Calculated properties

PBE+D3 gives a 2D sheet of antimony triselenide (space group Pnma) (layer count 1) (remark: doubtful) an electron effective mass of 0.14 m_e.
WC gives a PtPdGeSi(100) slab (space group Pmn21) (3.6 Å thick) a density of states within about 0.2 eV of the Fermi level of 0.561 states/eV per atom.
vdW-DF2 gives a neutral Si monovacancy (VSi) in CoNi3Si8 (space group Pm-3m) (24 atoms/cell) a density of states within about 0.4 eV of the Fermi level of 0.284 states/eV per atom.
DFT (r2SCAN) gives In6SbAs2P3 (space group P31m) a lattice constant a of 7.426 Å and a lattice constant c of 7.060 Å.
GFN1-xTB (tight binding) predicts that Sn5Si3 (space group P-43m) has a highest zone-centre vibration of the computed cell of 354.7 cm⁻¹ and an energy of mixing from Si and Sn in the Fd-3m structure of 147.5 meV/atom.
DFT-PBEsol gives Rb2BiAsO6 (space group Fm-3m) a density of 6.742 g/cm³, a mean distance to the nearest neighbour of 2.112 Å, a lattice constant a of 8.157 Å and a mean distance from As to its 6 nearest neighbours of 1.878 Å.
DFT-PBE predicts that Ta substituting for Sn (site 2 of 3) in SnSiC2 (space group P3m1) (1 in 9) has a substitution energy of -0.37 eV.
MACE-MPA-0 (machine-learned potential) gives a β-yttrium pyrosilicate(110) slab (space group C2/m) (5.4 Å thick) a surface energy of 1.11 J/m2.
rSCAN gives a tetragonal hafnia(100) slab (7.1 Å thick) (remark: doubtful: it includes the strain energy of another functional's geometry) a surface energy of 1.27 J/m2.
PET-OMat-S+D3(BJ) (machine-learned potential) predicts that a lithium tantalate(010) slab (space group Cmcm) (15.1 Å thick) has a surface energy of 2.93 J/m2.
DFT (LDA) predicts that the (110) surface of chalcopyrite ZnGeP2 (space group I-42d) (7.7 Å film) has an electron affinity of 4.76 eV. As measured, ZnGeP2 (I-42d) has an electron affinity of 3.58 eV.
DFT (r2SCAN) gives a lithium gallium telluride(11-20) slab (space group R3m) (19.8 Å thick) a theoretical smallest direct gap of 0.567 eV. Experimentally, bulk LiGaTe2 (I-42d) has a band gap of 2.41 eV.
DFT-PBE predicts that Si-site Al (AlSi) in GeSi2N4 (space group I-42d) (1-in-8 replacement) has a net spin moment of the cell of 1 μB and a largest spin moment on one atom of 0.120 μB.
SCAN predicts that a neutral As vacancy (site 2 of 6) in GaAlAs2 (space group Cm) (36-atom cell) (remark: doubtful) has a net spin moment of the cell of 0.185 μB and a largest spin moment on one atom of 0.015 μB.
DFT (r2SCAN) predicts that W-site Mo (MoW) in NbWCN (space group Pmma) (Mo doping level: 25%) has a lattice constant a of 5.535 Å, a lattice constant b of 2.964 Å, a lattice constant c of 5.128 Å, a mean distance from the doped site to its 6 nearest neighbours of 2.217 Å and a change in volume per atom of -0.059 %.
AM05 predicts that a neutral Li-on-Mg antisite in half-Heusler LiMgBi (space group F-43m) (24-atom cell, from the pure elements) has a formation energy of 0.17 eV.
DFT-PBE gives Co4AlFe3 (space group Im-3m) a density of states within about 0.4 eV of the Fermi level of 0.560 states/eV per atom, a spin polarisation near the Fermi level of -30.89 %, a largest spin moment on one atom of 2.776 μB and an energy of mixing from CoFe and CoAl in the Pm-3m structure of 4.067 meV/atom.
DFT (r2SCAN) predicts that S-site Bi (BiS) in antifluorite potassium sulphide (1-in-8 replacement) has a net spin moment of the cell of 1.001 μB and a largest spin moment on one atom of 0.349 μB.
PBE+D3(BJ) gives a 2D sheet of SnMoS4 (space group C2/m) (number of layers: 2) a cleavage energy of 0.44 J/m2.
Tersoff (force field) predicts that R8 germanium (space group R-3) has a volume of 20.9 Å³/atom. When Ge (Fd-3m) is measured, the volume is 22.63 Å³/atom (298 K, diffraction).
DFT (LDA) predicts that NiCoAl (space group F-43m) (remark: doubtful: it includes the strain energy of another functional's geometry) has a formation energy of 0.14 eV/atom.
DFT-PBE gives the (111) surface of Cu (space group Fm-3m) (6.3 Å film) a work function of 4.75 eV. In experiments on it, the work function is 4.9 eV (fcc, (111) face, STM local work function spectroscopy).
B3LYP gives the (100) surface of Cs2TiBrICl4 (space group I4mm) (3.7 Å film) a theoretical smallest direct gap of 3.115 eV.
DFT-PBEsol predicts that the (001) surface of RuPd2NiGe2 (space group P-4m2) (6.5 Å film) (remark: doubtful: it includes the strain energy of another functional's geometry) has a surface energy of 1.37 J/m2.